First-principles data

Formula, Space group, System, experimental value, Functional, Result
Sr2AlNbO6, Fm-3m, +1.2% uniaxial strain along [111], -, GLLB-SC, computed minimum direct band gap 5.523 eV
HfSnSe4, No. 112, -, -, DFT-r2SCAN, computed minimum direct band gap 0.750 eV
BaF2, No. 194, -, "BaF2 (fluorite, Fm-3m): smallest direct gap = 11.0 eV (single crystal, Γ15-Γ1 interband transition, above exciton peak, reflection spectra)", TPSSh, computed minimum direct band gap 7.416 eV; median ħω of optical transitions 14.33 eV
La2SiO5, C2/c, "+3% biaxial strain in the (001) plane, other dimensions held", -, HSE12s, computed minimum direct band gap 5.708 eV
CsPCl6, No. 216, -, -, DFT-HSE06, computed minimum direct band gap 3.262 eV; isotropic shear modulus μ (Hill approximation) 1.53 GPa; Young's modulus E in the Hill approximation 4.13 GPa; elastic stiffness coefficient c11 5.73 GPa; elastic stiffness coefficient c12 4.03 GPa; elastic stiffness coefficient c44 2.26 GPa
LuSiNO2, Imma, -, -, DFT-PBEsol, computed minimum direct band gap 2.150 eV
LaBi4ScO9, Cm, on the lattice of LaY4ScO9, -, DFT-HSE06, computed minimum direct band gap 2.873 eV
MoF6, No. 148, cell parameters taken from ReF6, -, rVV10, computed minimum direct band gap 3.994 eV
Tl2VSCl5, I4mm, +3% biaxial strain in the (001) plane, -, TASK, computed minimum direct band gap 1.194 eV
Pb2SiO4, No. 62, at a pressure of 5 GPa, -, mTASK, computed minimum direct band gap 4.749 eV
Ti2ZrHfSe8, -, "2D slab, uniaxially strained in-plane by +1%, normal to a shortest lattice vector, remaining dimensions unchanged", -, DFT-HSE06, computed minimum direct band gap 0.664 eV; E_strain 0.786 meV/atom; uniaxial stress as force per unit width (positive for tension) 0.726 N/m
Pb5Mg2S5Se2, No. 8, -, -, GW (G0W0@PBEsol), computed minimum direct band gap 1.109 eV
Ac2SiI2, No. 164, cell parameters taken from Ac2SiBr2, -, SCAN0, computed minimum direct band gap 1.503 eV
AlGa7TeSe7, No. 156, -, -, HSE06+D3, computed minimum direct band gap 1.553 eV
C8H4N2, No. 14, -, -, non-SCC DFTB+LJ (tight binding), computed minimum direct band gap 4.148 eV
K2TeBr4I2, No. 12, (010) plane strained biaxially by -2%, -, DFT-HSE06, computed minimum direct band gap 2.736 eV; directional harmonic mean hole mass ⟨1/mh*⟩⁻¹ 1.269 m₀; E_strain 1.546 meV/atom; average in-plane stress (tensile positive) -0.304 GPa
Mg3Nb6O11, P-3m1, -, -, SCAN, computed minimum direct band gap 1.016 eV
Fr2TeCl6, No. 225, (110) plane strained biaxially by +2.4%, -, DFT-HSE06, computed minimum direct band gap 3.741 eV; median ħω of optical transitions 8.928 eV
GaAgS2, No. 166, -, "GaAgS2 (chalcopyrite, I-42d): band gap = 2.75 eV", DFT-HSE06, computed minimum direct band gap 2.323 eV; directional harmonic mean hole mass ⟨1/mh*⟩⁻¹ 0.559 m₀
InSbSiTe4, -, "2D slab, cell parameters taken from InSbGeTe4", -, DFT (LDA), computed minimum direct band gap 0.345 eV
O3-CoNaO2, No. 166, -, -, GW (G0W0@PBEsol), computed minimum direct band gap 1.808 eV
Al2SiO5, No. 63, -, "Al2SiO5 (Pnma): band gap = 9.1 eV (single crystal, XPS valence edge plus core-level electron energy loss onset); Al2SiO5 (andalusite, Pnnm): longitudinal speed of sound = 9.573 km/s (single crystal, Reuss average of single-crystal stiffnesses, Brillouin scattering); Al2SiO5 (sillimanite, Pnma): shear modulus = 92.86 GPa (single crystal, 298 K, Hill average from single-crystal elastic constants, Brillouin scattering), Young's modulus = 236 GPa (single crystal, isotropic average), Poisson's ratio = 0.271 (single crystal, 298 K, Hill average from single-crystal elastic constants, Brillouin scattering)", DFT-HSE06, computed minimum direct band gap 7.711 eV; directional harmonic mean hole mass ⟨1/mh*⟩⁻¹ 1.953 m₀; isotropic shear modulus μ (Hill approximation) 129.8 GPa; Young's modulus E in the Hill approximation 329.6 GPa; νH 0.270; longitudinal wave velocity of the polycrystalline aggregate 10.60 km/s
ZnSn2Pb3S6, No. 12, -, -, PBEsol0, computed minimum direct band gap 1.152 eV
Sn3GeO8, No. 47, (010) plane strained biaxially by -0.5%, -, DFT-PBEsol, computed minimum direct band gap 0.805 eV